Calculated properties

At the PBE level, orthorhombic Nb2CN [Pmm2] ((100) biaxial strain, ε = -1%) (remark: without LO-TO splitting) shows a highest zone-center phonon frequency of 616 cm⁻¹. As measured, unstrained SnTe (rock salt, Fm-3m) has a zone-centre TO phonon of 3.2 meV (4 K). According to PBE, rock-salt SnTe [Fm-3m] (+2.25% biaxial strain in the (0001) plane, other dimensions held) (remark: without LO-TO splitting) has a highest zone-center phonon frequency of 62 cm⁻¹. Experiment gives ZrO2 (P42/nmc) a highest zone-centre phonon of 648 cm⁻¹ (tetragonal, powder, Raman spectroscopy). At the SevenNet-l3i5 (machine-learned potential) level, tetragonal ZrO2 [P42/nmc] (remark: without LO-TO splitting) shows a highest zone-center phonon frequency of 637 cm⁻¹. According to PBEsol, hcp Cd (remark: without LO-TO splitting) has a highest zone-center phonon frequency of 97 cm⁻¹. According to r2SCAN, SnGeSi4 [P3m1] (remark: without LO-TO splitting) has a highest zone-center phonon frequency of 480 cm⁻¹. Experimentally, ZrSiO4 (zircon, tetragonal, I41/amd) has a highest zone-centre phonon of 1008 cm⁻¹ (Raman spectroscopy). According to SevenNet-l3i5 (machine-learned potential), orthorhombic ZrSiO4 [Cmmm] (remark: without LO-TO splitting) has a highest zone-center phonon frequency of 791 cm⁻¹. According to MACE-MPA-0 (machine-learned potential), tetragonal SrLaFe2O6 [P4/mmm] (remark: without LO-TO splitting) has a highest zone-center phonon frequency of 478 cm⁻¹. At the PET-MAD-S 1.6+D3(BJ) (machine-learned potential) level, trigonal ScGa3Al2As6 [P3m1] (remark: without LO-TO splitting) shows a highest zone-center phonon frequency of 378 cm⁻¹. At the SevenNet-0 (machine-learned potential) level, tetragonal InLiO [P4/mmm] (remark: without LO-TO splitting) shows a highest zone-center phonon frequency of 323 cm⁻¹. At the PBE+D3(BJ) level, Janus SnSSe [P3m1] (at 2 GPa) (remark: without LO-TO splitting) shows a highest zone-center phonon frequency of 310 cm⁻¹. At the GFN1-xTB (tight binding) level, tetragonal ordered InP0.5As0.25Sb0.25 [P-42m] (remark: without LO-TO splitting) shows a highest zone-center phonon frequency of 322 cm⁻¹. At the r2SCAN level, tetragonal YC2 [I4/mmm] (remark: without LO-TO splitting) shows a highest zone-center phonon frequency of 1677 cm⁻¹. According to r2SCAN+D4, cubic CsCaH3 [Pm-3m] (+2% biaxial strain in (111), no Poisson relaxation) (remark: without LO-TO splitting) has a highest zone-center phonon frequency of 966 cm⁻¹. At the LDA level, orthorhombic SnTiO2Se [Pmm2] (remark: without LO-TO splitting) shows a highest zone-center phonon frequency of 751 cm⁻¹. At the GFN1-xTB (tight binding) level, monoclinic PbSi5Ge5C [Cm] (remark: without LO-TO splitting) shows a highest zone-center phonon frequency of 735 cm⁻¹. When GeO2 (rutile, P42/mnm) is measured, the highest zone-centre phonon is 870 cm⁻¹ (single crystal, nonpolarized backscattering Raman). According to PET-OMat-S (machine-learned potential), GeO2 [C2221] (remark: without LO-TO splitting) has a highest zone-center phonon frequency of 1008 cm⁻¹. According to PBE, cubic TiOSe [F-43m] (same cell size and shape as ZrOSe) (remark: without LO-TO splitting) has a highest zone-center phonon frequency of 217 cm⁻¹. When NbS2 (3-layer polytype, R3m) at ambient pressure is measured, the highest zone-centre phonon is 450 cm⁻¹ (Raman spectroscopy). According to rev-vdW-DF2, 2H-NbS2 [P63/mmc] (4 GPa) (remark: without LO-TO splitting) has a highest zone-center phonon frequency of 404 cm⁻¹. In experiments on InN (F-43m), the highest zone-centre phonon is 457 cm⁻¹ (film, Raman scattering). According to PET-MAD-S 1.6 (machine-learned potential), wurtzite InN [P63mc] (remark: without LO-TO splitting) has a highest zone-center phonon frequency of 569 cm⁻¹. At the PBE level, rhombohedral CaTiO3 [R3m] (same cell size and shape as SrTiO3) (remark: without LO-TO splitting) shows a highest zone-center phonon frequency of 590 cm⁻¹. Experiment gives unstrained TiO2 (rutile, P42/mnm) a highest zone-centre phonon of 826 cm⁻¹ (Raman). At the LDA level, tetragonal TiO2 [P42/nmc] (same cell size and shape as HfO2) (remark: without LO-TO splitting) shows a highest zone-center phonon frequency of 589 cm⁻¹. At the PET-MAD-S 1.6 (machine-learned potential) level, monoclinic ordered Sn0.4Ge0.6 [Cm] (remark: without LO-TO splitting) shows a highest zone-center phonon frequency of 263 cm⁻¹. In the lab, Si0.5Ge0.5 (diamond-type random alloy, Fd-3m) shows a highest zone-centre phonon of 490 cm⁻¹ (film, 300 K, Raman scattering). At the GFN1-xTB (tight binding) level, rhombohedral ordered Si0.5Ge0.5 [R3m] ((0001) biaxial strain, ε = +1.6%) (remark: without LO-TO splitting) shows a highest zone-center phonon frequency of 385 cm⁻¹. At the rigid-ion Morse (force field) level, orthorhombic ordered Ba0.5Sr0.5ZrO3 [Amm2] (remark: doubtful; without LO-TO splitting) shows a highest zone-center phonon frequency of 871 cm⁻¹.